DFT results

Within DFT-r2SCAN, intermetallic Ag7Al3 (110) [Pmm2, #25] (9.4 Å film) is found to have a mean distance to the nearest neighbour of 2.758 Å, a distance between the film's outermost nuclei of 7.235 Å and a shortest distance between two atoms of 2.670 Å. Within mBEEF, I substituting for Se (site 1 of 2) in ScSe [P63/mmc] (1 in 16) is found to have a density of states within about 0.4 eV of the Fermi level of 0.552 states/eV per atom. Within DFT-HSE06, aluminum nitride (110) [P42/mnm, #136] (5.6 Å film) is found to have a computed smallest direct gap of 3.203 eV. When AlN (F-43m) is measured, the smallest direct gap is 5.93 eV (film, spectroscopic ellipsometry). Cu incorporated on the Ni sublattice in intermetallic ScNi2Al3 [P63/mmc, #194] (1 in 16) was studied in DFT-r2SCAN, where its lattice constant a equals 4.045 Å, its lattice constant c equals 12.50 Å, its mean distance from the doped site to its 7 nearest neighbours equals 2.519 Å and its change in volume per atom equals 0.341 %.